Sr5Cd3 (I4/mcm): calculated and measured properties

Volume
- calculated, r2SCAN: 39.44 Å³/atom
- calculated, r2SCANh: 39.93 Å³/atom
- measured: 39.42 Å³/atom (diffraction)